DFT results

Calculations on a free-standing 0.6 nm diameter [110] nanowire of W [Im-3m] (8 atoms per repeat) with r2SCAN yield a broken-bond fraction of the ideal bulk-truncated structure (bulk bonds ≤ 3.3 Å) of 46 % and a proportion of under-coordinated atoms in the unrelaxed, as-cut geometry of 100 %.
Calculations on the gas-phase reaction Mo(NtBu)2H(NMe2) → Mo(NtBu)2 + HNMe2 with CCSD(T)//PBE0-D3(BJ) (remark: not checked against measurements; the saddle lies below the separated products; the products need a change of spin) yield a ΔH‡ (298 K), one step of 172.0 kJ mol⁻¹.
Calculations on the bimolecular gas-phase exchange TaBr5 + Al(CH3)2Cl → TaBr4Cl + Al(CH3)2Br with ωB97X-D3(BJ) yield a r(Ta–Br) of the reacting bond in the first reactant of 2.46 Å, a MBO(Ta–Br) for the reacting bond in the first reactant of 1.15, a Hirshfeld partial charge on the Ta atom of the first reactant of 0.48 e, an Al–Cl bond length (reacting bond, second reactant) of 2.11 Å, an Al-Cl Mayer BO (reacting bond, reactant 2) of 1.14 and a Hirshfeld atomic charge q(Al) in the second reactant of 0.58 e.
With optB88-vdW//rev-vdW-DF2, we obtain for CCCCC adsorbed on Si-terminated NbSi2(10-12) (remark: the same calculation in rev-vdW-DF2 missed its lab check) a formation energy with CH4(g) and H2(g) as reference states of 7.73 eV.
Calculations on RuHF2 → RuF2 + H (gas phase) with B2GP-PLYP-D3(BJ)//ωB97X-D3(BJ) (remark: not checked against measurements) yield a bond strength (BDE, 0 K) of 2.22 eV.
Calculations on an O atom (bonded to 1 In and 3 Zn at 2.01 to 2.20 Å) in a-In–Ga–Zn–O with cation ratio In:Ga:Zn = 5:1:3 (melt-quench model no. 3, without defects) with HSE06 on r2SCAN geometries (remark: such values missed their lab check; a learned potential made the glass) yield a ¹⁷O quadrupolar coupling constant C_Q of 2.29 MHz.
Calculations on Mn_Ga at an (a+c)-type threading mixed dislocation in GaN [P6_3mc, #186] (slip vector 1/3⟨11-23⟩, slip plane (1-100), line sense [0001], minimum-energy core found, single defect in a cell 10.4 Å long along the line) with r2SCAN (remark: this method missed its lab check in Si; may not be converged with the cell's size; the clean core glided as it trapped holes) yield a binding energy to the dislocation (positive = attractive) at a Fermi level 0.5 eV above the VBM of 2.37 eV and a binding energy to the dislocation (positive = attractive) at a Fermi level 1.99 eV above the VBM of 1.25 eV.
With harmonic transition-state theory on RPBE//rev-vdW-DF2, we obtain for the reaction Ru(chd)(CO)3* → Ru(CO)3* + chd* on Ru(0001) precovered with 7.5 NH per nm² (1.59 nm² cell, chd: 1,3-cyclohexadiene) (remark: only an estimate, as no saddle converged; may be too fast, as any rise to the separated fragments isn't counted; the reactant is unbound in this method, so this means little) a log10 of the forward rate constant in s⁻¹ at 200 °C of 4.8, a log10 of the forward rate constant in s⁻¹ at 300 °C of 6.7 and a log10 of the forward rate constant in s⁻¹ at 400 °C of 8.0.
Calculations on the Ta–O bond-breaking reaction of TaO(OH)2-OTaO(OH)2 (Ta2O5 cluster model) in water with NH2OH as the O-nucleophile (3 extra explicit H2O, [etchant] = 1 M, incoming ligand coordinates to the metal first) with ωB97M-V/C-PCM//B3LYP-D4 (remark: this method missed its lab check; includes the metal's uptake of water; the metal may hold too few waters; forms with a further bridge, which can be much lower, were left out) yield a complexation free energy at 25 °C (reactant complex minus separated reactants) of -94.6 kJ mol⁻¹, a G(TS1) − G(separated reactants) for Ta–O bond formation with H transfer at 25 °C of -72.6 kJ mol⁻¹, a ΔG(INT1) at 25 °C relative to separated reactants (scissile bond intact, incoming non-water ligand coordinated to the metal) of -116.9 kJ mol⁻¹, a ΔG(separated reactants → TS2) at 25 °C (H transfer) of -90.9 kJ mol⁻¹, a G_rel of intermediate 2 after coordination of a new non-water ligand to the metal and before bond cleavage (25 °C, reference: separated reactants) of -89.4 kJ mol⁻¹ and a Gibbs free energy change from the isolated reactants to transition state 3 (tantalum–oxygen bond scission) at 25 °C of -51.1 kJ mol⁻¹.
Calculations on an O atom (bonded to 3 In at 2.05 to 2.15 Å) in low-density amorphous structure of InGaZnO4 at 4.75 grams per cubic centimetre (melt-quench model no. 6, without defects) with HSE06 on r2SCAN geometries (remark: such values missed their lab check; a learned potential made the glass) yield a ¹⁷O quadrupolar coupling constant C_Q of 5.66 MHz.
With r2SCAN+rVV10, we obtain for the reaction N-SiCl3* + NH3 → N-SiCl2(NH2)* + HCl (co-reactant's ligand exchange; following N-H* + SiCl4 → N-SiCl3* + HCl; the grafted Si is bonded to one NH of the surface) on β-Si3N4(0001) with 6.0 NH2 and 6.0 NH per nm² (1.50 nm² cell) a formed Si-N bond length in the final state (FS) of 1.69 Å.
With ωB97M-V/C-PCM//B3LYP-D4, we obtain for the oxidation of the Si-Si linkage in SiH2(OH)-SiH2F (a molecular model of silicon) in aqueous media with H2O2 as the oxidant (reactants plus 3 explicit H2O, etchant conc. 1 M, multistep oxidative route) (remark: this method missed its lab check; in ωB97M-V/SMD it lies below a neighboring minimum, so is no barrier from that side) a G(TS1) − G(separated reactants) for Si–O bond formation with H transfer at 25 °C of 35.4 kJ mol⁻¹.
Calculations on SrGa2 [P6/mmm] with r2SCAN yield an a of 4.313 Å and a cell length c of 4.782 Å. Experimentally, SrGa2 (P6/mmm) has a = 4.348, c = 4.736 Å (Guinier powder XRD).
With TASK, we obtain for oxygen vacancy near the a-Al2O3/a-InGaZnO4 interface (z = 0.4 Å into amorphous Al2O3, with z = 0 at interface 2) (remark: one site in one model; one charge is only metastable; includes a wider rearrangement of the stack; an unsure charge correction; a lower structure may be missing; the same calculation in HSE06 missed its lab check) an E(+2/+1) − E_V, with E_V of amorphous InGaZnO4 of 3.34 eV and an E(+2/0) − E_V, with E_V of amorphous InGaZnO4 of 2.58 eV.
With RPBE on rescaled rev-vdW-DF2 geometries, we obtain for the Al3Sc(111) slab with one B atom substituted at the Sc site 0.2 Å below its Al/Sc-terminated surface (off-site relaxation of B) (remark: the same calculation in rev-vdW-DF2 missed its lab check on pure metals; metastable, as a structure with a displaced host atom lies lower) a ΔE for host + BH3(g) → host with B in place of one Sc + 3/2 H2(g) + Sc(s) of 2.34 eV and an E_seg (vs. equivalent site 4.9 Å deep, negative when this site is preferred) of -0.53 eV.
Calculations on the reaction Si-H + HF → Si-F + H2 of one molecule with one Si-H bond in hydrogenated amorphous silicon, with 10% H (modelled as H12Si108) (at one 1.5 Å bond picked as typical, with the attacked Si bonded to H at 1.50, Si at 2.30, Si at 2.30 and Si at 2.36 Å, and the leaving H to 1 Si) with PBE0-D3(BJ) on r2SCAN+rVV10 geometries (remark: not checked against measurements; a learned potential made the glass; some cells of the glass have a lower form) yield a pre-reactive complex energy relative to the separated reactants (free molecule and empty glass) of -0.33 eV.
Calculations on SrTiO3 perovskite (2 Gd_Sr + 1 Sr vacancy per 4 f.u.) (cell relaxed to zero stress, most favorable configuration found, in space group Pm, pseudocubic coordinate system with a ≤ b ≤ c) with LDA (remark: the same calculation in r2SCAN+rVV10 missed its lab check; the cell is polar, so this may be a frozen ferroelectric's response; omits the quantum motion that keeps real SrTiO3 non-polar) yield a soft phonon frequency for polarization along a of 158 cm⁻¹, a soft-mode frequency ω_s in the b direction of 265 cm⁻¹, a soft phonon frequency for polarization along c of 137 cm⁻¹, a fractional soft-mode contribution to ε_ion along a of 0.12, a fraction of the b-axis ionic permittivity due to the soft mode of 0.43 and a soft-mode fraction of the ionic dielectric constant along c of 0.24.
With RPBE, we obtain for the fcc-Ir(111)/melt-quenched-TaN/fcc-Ir(111) stack with a barrier of about 15 Å (lowest-energy of 3 small structures, listed bottom→top, close-packed directions aligned, lower and upper leads twinned) (remark: the same calculation in r2SCAN missed its lab check; a learned potential made the glass) a rigid work of separation at the weakest rigid cut of 3.07 J/m², a relaxed work of separation at the weakest rigid cut of 2.90 J/m², a W_sep (rigid), lower Ir to TaN of 5.90 J/m² and a rigid work of separation between the TaN and the upper Ir of 5.62 J/m².
With optB88-vdW//r2SCAN+rVV10, we obtain for the reaction Ru(tmm)(CO)3 → Ru(tmm)(CO)2* + CO* (Ru(tmm)(CO)3 = tricarbonyl(trimethylenemethane)ruthenium) at a full inhibitor layer of butanethiol (bound by BuSH → C4H9S* + ½ H2; 5.4 per nm²), less one molecule per cell, on clean (111) surface of platinum (lateral cell area: 1.67 nm²) (remark: not checked against measurements) a reaction energy to the adsorbed products, relative to the separated reactants of -0.36 eV.
Calculations on O(i) in TiSi [Pnma, #62] (p(H2O) = p(H2) = 1 bar, assuming no compound formation) with RPBE on rescaled r2SCAN geometries (remark: not checked against measurements) yield a base-10 logarithm of the solid solubility of oxygen at 100 °C in atoms per matrix atom of -20.6, a base-10 logarithm of the solid solubility of oxygen at 400 °C in atoms per matrix atom of -12.3 and a base-10 logarithm of the solid solubility of oxygen at 800 °C in atoms per matrix atom of -8.3.
With HSE06, we obtain for Mg-doped wurtzite ZnO (50% of cations replaced), dopants in full columns along [0001] (fully relaxed Zn24Mg24O48 supercell) (remark: not checked against measurements) a thickness-extensional coupling factor squared, k_t² of 13.2 %.
Calculations on an O atom (bonded to 1 Ga and 2 Zn; 3.98 Å from the defect) at an O vacancy holding one H (charge -1; as H on metal; the missing O was bonded to 1 In and 3 Zn; nearest metals Zn at 1.6 Å, Zn at 1.8 Å, In at 2.0 Å, Zn at 2.1 Å and Zn at 3.5 Å) in a-In–Ga–Zn–O with cation ratio In:Ga:Zn = 1:1:4 with LAK on r2SCAN geometries (remark: such values missed their lab check; a learned potential made the glass; it may ionize in a larger cell; metals trap two of the electrons, and in HSE06 such forms are almost never as stable as charge +1) yield a ¹⁷O quadrupolar coupling constant C_Q of 5.03 MHz.
With transition-state theory on HSE06-D3(BJ)//r2SCAN+rVV10, we obtain for the etch step *AlF + *NH + HCl(g) → *AlF-Cl + *NH-H (HCl splitting its H-Cl bond over AlF and NH) on F/H-terminated AlN(10-10) (one F per surface Al, one H per surface N) (periodic slab with a lateral area of 0.93 nm²) (remark: not checked against measurements) a common logarithm of the rate in s⁻¹ per empty site for crossing the barrier from the gas at 1 Torr and 25 °C of -29.2, a common logarithm of the rate in s⁻¹ per empty site for crossing the barrier from the gas at 1 Torr and 250 °C of -15.9, a common logarithm of the rate in s⁻¹ per empty site for crossing the barrier from the gas at 1 Torr and 600 °C of -8.7, a log10 k (k in s⁻¹, reaction from the adsorbed state, 25 °C) of -26.5, a log10 k (k in s⁻¹, reaction from the adsorbed state, 250 °C) of -10.4 and a log10 k (k in s⁻¹, reaction from the adsorbed state, 600 °C) of -1.9.
With r2SCAN-D4//ωB97X-D3(BJ), we obtain for the gas-phase dissociation WMe5 → WMe4 + CH3 (remark: not checked against measurements) a bond strength (BDE, 0 K) of 1.57 eV.